First-principles data

Q: What does r2SCAN-L give for molybdenum diphosphide in Cmc2₁ (-0.5% uniaxial strain along [100])?
A: The volume is 15 Å³ per atom.

Task: estimate the GFN1-xTB (tight binding) result for ordered Sn₀.₂₅Ge₀.₇₅ in R3m (+0.5% biaxial strain in the (0001) plane).
Answer: volume 26 Å³ per atom

Q: What does r²SCAN give for Zr₃SnSeTe₇ in Pm (remark: doubtful: it includes the strain energy of another functional's geometry)?
A: The formation energy from the elements is -0.9 eV/atom.

Q: What does r2SCAN+rVV10+SOC give for EuGe2-type barium disilicide (-1.5% biaxial strain in the (10-10) plane)?
A: The volume is 25 Å³ per atom.
Experimentally, unstrained BaSi2 (P-3m1) has a volume of 25.20 Å³/atom (diffraction).